| crystal | space group | case | functional | remark | result | lab value |
|---|---|---|---|---|---|---|
| Al2LuLaO6 | I-42m, tetragonal | - | DFT-PBE | - | minimum optical phonon frequency ω_min at the Γ point (imaginary modes negative) -152.7 cm-1 | - |
| sinoite (Si2N2O) | - | +2% biaxial strain in the (001) plane | DFT-PBEsol | without LO-TO splitting | highest Γ-point phonon frequency 1020 cm-1 | - |
| In3Sc2YN6 | C2/m, monoclinic | +1.5% biaxial strain in the (010) plane | HSE03 | - | calculated electronic band gap 2.6 eV | - |
| ordered W0.5Mo0.5Zn6 | R-3m, rhombohedral | -1.5% biaxial strain in the (0001) plane | DFT-PBE | - | (0001) out-of-plane strain 0.788 % | - |
| Pt2SnTe6 | P-3m1, trigonal | -2.4% uniaxial strain along [0001] | r²SCAN+rVV10 | - | density of states within about 0.2 eV of the Fermi energy 0.425 states/eV per atom | - |
| Pt3TiS6Se2 | P3m1, trigonal | -1.2% biaxial strain in the (0001) plane | PBE+D3(BJ) | - | density of states within about 0.4 eV of the Fermi energy 0.221 states/eV per atom; elastic strain energy 3.083 meV atom⁻¹; mean biaxial stress (tension positive) -2.200 GPa | - |
| SnTi2PbO6 | P4mm, tetragonal | +0.75% biaxial strain in the (110) plane | HSEsol | - | calculated minimum direct energy gap 2.942 eV | - |
| TiZr2HfSi4 | Pmm2, orthorhombic | - | LAK | - | volume 18 Å^3/atom | - |
| BaAl2SnO6 | I-42m | - | DFT (r2SCAN) | - | calculated electronic band gap 1.4 eV | - |
| MoCo2 | P63/mmc | - | WC | - | density of states within about 0.4 eV of the Fermi energy 1.529 states/eV per atom | - |
| H2ZnSO5 | P-1, triclinic | - | DFT (r2SCAN) | - | electron effective mass 0.49 m0 | - |
| GaCrPb2O5 | Ima2, orthorhombic | - | DFT (r2SCAN) | - | magnetic moment 0.0 μB per atom | - |
| ordered Ta0.25Nb0.75O2 | Cmmm, orthorhombic | - | DFT-PBE | - | ΔH_f -2.6 eV per atom | - |
| Cd2Ba3Sb4 | C2/m, monoclinic | +2% uniaxial strain along [010], other dimensions held | DFT-PBE | - | average nearest-neighbour interatomic distance 3.160 angstrom; minimum distance from Ba to its nearest neighbors 3.484 angstrom; distance from barium to the furthest atom in its first coordination sphere 3.852 angstrom | - |
| Na5Ni9O16 | P2/m | - | DFT (r2SCAN) | - | largest single-site spin moment (m_max) 1.590 μB | - |
| Cd4HgS5 | P3m1 | - | DFT-PBEsol | - | hole effective mass (harmonic mean over directions) 0.254 m0 | - |
| K2PtC2 | P-3m1 | - | DFT (r2SCAN) | - | modulus of rigidity (Hill average) 19.46 GPa; E_Hill 50.77 GPa; single-crystal elastic constant C11 42.37 GPa; single-crystal elastic constant C12 19.86 GPa; single-crystal elastic constant C13 10.60 GPa | - |
| Sn2Ni3Ag2 | C2/m, monoclinic | - | DFT-PBE | - | cell parameter a 11.99 angstrom; unit cell dimension b 4.056 angstrom; c lattice constant 5.405 angstrom; D_calc 8.463 g/cm³; average nearest-neighbour interatomic distance 2.597 angstrom; ∠(a, c) of the conventional cell 110.1 ° | - |
| wurtzite ZnSe | - | +2% biaxial strain in the (0001) plane | Stillinger-Weber (force field) | - | volume 23 Å^3/atom | unstrained ZnSe (P63mc): volume 22.39 Å³/atom (diffraction) |
| ordered Zr0.5Hf0.5O2 | P-4m2, tetragonal | - | AM05 | - | calculated minimum direct energy gap 4.352 eV | - |
| LiAlS2 | P3m1 | - | DFT-PBEsol | - | electron effective mass 0.26 m0 | - |
| Al2MgO4 | R3m, rhombohedral | -0.5% biaxial strain in the (0001) plane | PET-MAD-S 1.6 (machine-learned potential) | - | volume 9 Å^3/atom | unstrained Al2MgO4 (Fd-3m): volume 9.87 Å³/atom (diffraction) |
| MgCd2ZnO4 | Amm2 | -2.4% biaxial strain in the (001) plane | DFT-PBEsol | - | elastic strain energy 4.008 meV atom⁻¹; mean biaxial stress (tension positive) -1.812 GPa | - |
| zinc-blende ZnS | F-43m | - | PET-MAD-S 1.6 (machine-learned potential) | - | volume 20 Å^3/atom | volume 20.51 Å³/atom (diffraction) |
| SnSi5Ge6 | Cm, monoclinic | - | vdW-DF-cx | doubtful: the gap is so narrow that the bands may be inverted | electron effective mass 0.10 m0 | - |
| MnKP2S7 | C2, monoclinic | - | PET-OMat-S (machine-learned potential) | - | ΔH_f -0.5 eV per atom | - |
| δ′-Ti2N | - | +3% biaxial strain in the (001) plane | DFT-PBEsol | - | (001) out-of-plane strain -1.862 % | - |
| ZnMg2O3 | Immm, orthorhombic | +4.5% biaxial strain in the (001) plane | DFT-PBEsol | - | calculated minimum direct energy gap 2.735 eV | - |
| Pd2CoFe | Fm-3m, cubic | on the lattice of FeCoMn2 | DFT-PBEsol | - | largest single-site spin moment (m_max) 2.716 μB | - |
| Ga4N2PAs | P3m1 | +2.25% uniaxial strain along [0001] | MACE-MPA-0 (machine-learned potential) | - | volume 17 Å^3/atom | - |
| stannite-type SnHgCu2Se4 | - | +4.5% uniaxial strain along [001] | r²SCAN0 | - | calculated electronic band gap 1.1 eV | unstrained SnHgCu2Se4 (stannite, I-42m): band gap 0.17 eV (300 K, direct) |
| rhodochrosite (MnCO3) | - | -1% biaxial strain in the (10-10) plane | DFT-PBEsol | - | calculated electronic band gap 2.0 eV | - |